First-principles data

In5Sb4As (space group R3m), on the lattice of Ga5Sb4As by PBEsol -> mean NN distance 2.595 Å, average of the 4 shortest interatomic distances from the In site 2.612 Å
Pt2SSe3 (space group Cm) by rev-vdW-DF2 -> unit-cell edge length a 11.87 Å, unit cell dimension b 3.734 Å, cell length c 6.461 Å, ρ_calc 9.115 g/cm3, mean NN distance 2.479 Å, conventional unit cell angle β 123.0 deg
Al₄Ga₃P₂As₅ (space group Cm), -3% biaxial strain in the (010) plane, other dimensions held by GFN1-xTB (tight binding) -> ΔE vs. the undeformed cell 20.75 meV atom⁻¹, average in-plane normal stress (+ tensile, − compressive) -5.331 GPa
TaMoTe₄ (space group P6̄m2) by optB88-vdW -> mean density of states in a window of roughly ±0.2 eV centred on EF 0.490 states/eV per atom
CoFe₂V (space group P4/mmm), +1.5% uniaxial strain along [100], other dimensions held by PBEsol (remark: doubtful) -> mean density of states in a window of roughly ±0.2 eV centred on EF 1.026 states/eV per atom, average Fermi velocity 2.168 10⁵ m/s, spin polarisation near the Fermi level -61.86 %, largest on-site spin moment 1.845 Bohr magnetons, ΔE vs. the undeformed cell 2.330 meV atom⁻¹, uniaxial tensile stress (negative in compression) 4.020 GPa
magnesium metastannate (space group Pm3̄m) by PBEsol -> bulk modulus B0 153 GPa
rock-salt zirconium nitride, +3% biaxial strain in the (001) plane by PET-MAD-S 1.6 (machine-learned potential) -> lowest optical-branch frequency at the BZ center (negative for an imaginary mode) 399.3 1/cm
Zn₃Mn (space group P4/mmm), +0.8% biaxial strain in the (001) plane by SevenNet-0 (machine-learned potential) -> V/N 13.9 A^3/atom [experimental value: unstrained Zn3Mn (Pm-3m): volume = 14.38 Å³/atom (diffraction)]
Ni₂CoMn (space group Pmmm), -0.8% biaxial strain in the (001) plane by SevenNet-0 (machine-learned potential) (remark: not the ground state) -> ΔE vs. the undeformed cell 1.072 meV atom⁻¹, average in-plane normal stress (+ tensile, − compressive) -1.922 GPa
tin nitride (space group P31c) by HSE06@PBE -> calculated smallest direct gap 1.457 eV [experimental value: Sn3N4 (Fd-3m): band gap = 1.6 eV (powder, soft X-ray absorption and emission spectroscopy)]
Ni6InSn (space group P4/mmm) by MACE-MPA-0 (machine-learned potential) -> C44 98.27 GPa, νH 0.297, longitudinal wave velocity of the polycrystalline aggregate 5.276 km/s, polycrystalline shear wave velocity 2.833 km/s, Debye characteristic temperature from elastic data 400.7 K
BeMg₂PAs (space group P3m1) by PET-OMAD-S (machine-learned potential) -> lowest optical-branch frequency at the BZ center (negative for an imaginary mode) 112.5 1/cm
SnSSe (space group P3m1) by PBE0@PBE -> calculated bandgap 1.91 eV [experimental value: SnSSe (alloy, P-3m1): band gap = 1.59 eV (nanostructure, diffuse reflectance)]
Al₂BN₃ (space group P6₃mc) by PET-OMat-S (machine-learned potential) -> V/N 9.1 A^3/atom
Sn₂Au₃Pd₃ (space group Pmm2) by SCAN -> mean density of states in a window of roughly ±0.2 eV centred on EF 0.372 states/eV per atom
hafnium titanate (space group P4̄m2) by GW (G₀W₀@PBE) -> calculated bandgap 3.96 eV [experimental value: HfTiO4 (orthorhombic, Pbcn): optical gap = 3.42 eV (film, annealed, indirect allowed transition, XPS Hf:Ti 0.38:0.62, optical absorption)]
CaCu5-type lanthanum pentanickel, -1% biaxial strain in the (0001) plane by LDA -> V/N 13.1 A^3/atom [experimental value: unstrained LaNi5 (P6/mmm): volume = 14.42 Å³/atom (diffraction)]
Cr₄InAuS₈ (space group F4̄3m), spins alternating (001) planes by r2SCAN -> magnetization M 0.00 μ_B/atom
Zn₄CdS₅ (space group P3m1), -1% biaxial strain in the (0001) plane by r2SCAN -> (0001) out-of-plane strain 0.626 %
ZnNi₃Na₄F₁₂ (space group Im3̄m) by PBE+U -> largest on-site spin moment 1.840 Bohr magnetons
VTi₄CN₄ (space group Immm), -0.8% biaxial strain in the (001) plane by r2SCAN -> unit-cell edge length a 2.966 Å, unit cell dimension b 4.182 Å, cell length c 15.06 Å, ρ_calc 5.518 g/cm3, mean NN distance 2.091 Å, shortest center-to-vertex distance in the N coordination polyhedron 2.091 Å
AlLaSe₃ (space group P6₃/mmc) by PBEsol -> V/N 27.2 A^3/atom
VHfS₄ (space group Pc) by TPSS -> largest on-site spin moment 1.161 Bohr magnetons
β-tin germanium by PBE -> bulk modulus B0 70 GPa [experimental value: Ge (Fd-3m): bulk modulus = 77 GPa (298 K)]
WTi2VS8 (space group Cmm2), +1.2% biaxial strain in the (001) plane by PBEsol -> V/N 18.4 A^3/atom
bcc iron by PBE -> mean density of states in a window of roughly ±0.2 eV centred on EF 0.961 states/eV per atom, average Fermi velocity 3.953 10⁵ m/s, spin polarisation near the Fermi level 47.43 %, largest on-site spin moment 2.231 Bohr magnetons [experimental value: ordered moment = 2.175 μB (α, for Fe, 300 K, spin moment)]
Mn2SeTe (space group Cm), +1% biaxial strain in the (010) plane by PBEsol -> largest on-site spin moment 4.030 Bohr magnetons, ΔE vs. the undeformed cell 0.776 meV atom⁻¹, average in-plane normal stress (+ tensile, − compressive) 0.541 GPa
NbTa₂N₃ (space group P6̄2m), -1% biaxial strain in the (0001) plane by PET-MAD-S 1.6 (machine-learned potential) -> V/N 10.6 A^3/atom
BiGaPd₃S₂ (space group R3̄m) by PBE -> E_f -0.33 eV/atom
GeSi₄C₄Sn (space group P3m1), +2% biaxial strain in the (10-10) plane by PBEsol -> V/N 13.5 A^3/atom
NiCoIrSi₆ (space group I4mm), at 6 GPa by PBEsol -> unit-cell edge length a 3.776 Å, cell length c 16.55 Å, ρ_calc 6.729 g/cm3, mean NN distance 2.306 Å
Zn₄Mg₃S₃Se₄ (space group Imm2), -4.5% biaxial strain in the (001) plane by PBEsol -> average electron effective mass 0.16 mₑ